formula & symmetry & method & volume per atom [A^3/atom] & expt. \\
\hline
NiTa2 & Fm-3m & DFT-PBE & 17.6 & NiTa2 (I4/mcm): volume 15.69 Å³/atom (diffraction) \\